DFT results

| crystal | experiment | theory | volume [Å³/atom] |
|---|---|---|---|
| D024 Ni3Ti | volume = 11.67 Å³/atom (diffraction) | PBEsol | 11.3 |